First-principles data

GGA-PBEsol gives Ag2 Cr2 Mn1 S6 (space group No. 12) a shear modulus (VRH average) of 15.03 GPa, a polycrystalline Young's modulus (Hill) of 41.41 GPa, a highest spin magnetic moment among all atomic sites of 2.933 Bohr magnetons, a Hill-averaged Poisson ratio of 0.377, a longitudinal sound speed in the polycrystalline material of 4.189 km s⁻¹ and a shear sound speed (polycrystalline) of 1.860 km s⁻¹.
r²SCAN gives Zr_Bi in rhombohedral double perovskite Ba2BiTaO6 (1 out of 4) a unit cell dimension a of 6.028 Å, a c of 14.67 Å, a ⟨d⟩ from the doped site to its 6 NNs of 2.178 Å and a volumetric strain based on volume per atom of -2.475 %.
optB88-vdW predicts that cubic Hf3N4 (space group I-43d) has a calculated maximum bandgap in the neighbourhood of the Fermi energy of 0.982 eV and a calculated ε(lowest unoccupied) − ε(highest occupied) of 0.982 eV. Experimentally, Hf3N4 (I-43d) has a band gap of 1.8 eV (at an unstated temperature, by x-ray absorption and emission).
r²SCAN gives Si_V in pseudolyonsite (Cu3V2O8) (1 out of 4) (remark: not the ground state) a substitution energy E_sub of 0.95 eV.
r²SCAN+rVV10 predicts that Ge_Se (site 2 of 3) in Se3 Zr1 (space group No. 11) (1 out of 24) has a substitution energy E_sub of 1.36 eV.
MGGAC predicts that O substituting for S in WC-type HfS (space group P-6m2) (1 in 18) has a density of states N(E) averaged over approximately EF ± 0.4 eV of 0.082 states/eV per atom.
r²SCAN+SOC gives In substituting for Si in Y6Si2SbTe3 (space group P-1) (1 in 6) a density of states N(E) averaged over approximately EF ± 0.4 eV of 0.256 states/eV per atom.
r²SCAN gives the (0 1 0) ordered In0.2Ga0.6Al0.2Sb surface (space group No. 8) (film thickness 8.8 Å) an electron affinity χ of 3.91 eV.
r²SCAN gives the (11-20) surface of AlGeO3 (space group P-31m) (9.7 Å film) a γ_surf of 1.61 J/m2.
HSE gives the (11-20) Ni1 Ru3 surface (space group No. 187) (film thickness 6.7 Å) a work function of 4.43 eV.
HSE12s gives ordered In0.625Ga0.375As (space group No. 6) a calculated maximum bandgap in the neighbourhood of the Fermi energy of 0.631 eV and a calculated ε(lowest unoccupied) − ε(highest occupied) of 0.631 eV.
optB88-vdW gives the (1 1 0) In1 Nb8 surface (space group No. 139) (film thickness 13.9 Å) a density of states N(E) averaged over approximately EF ± 0.2 eV of 1.182 states/eV per atom.
r²SCAN+D3(BJ) gives a two-dimensional crystal of Co1 O2 (space group No. 166) (1-layer slab) a work function of 8.01 eV.
GGA-PBEsol predicts that the (0001) Ta2 W3 surface (space group No. 166) (film thickness 13.9 Å) has a work function of 4.08 eV.
HSE gives Ir8 Ni1 (space group No. 139) (remark: doubtful: it includes the strain energy of another functional's geometry) an E_f of 0.06 eV/atom.
HSEsol predicts that a (100)-cut slab of Ag4 Al2 La1 (slab thickness of about 10 Å, surface indexed in the ordered cell) has a work function of 3.79 eV.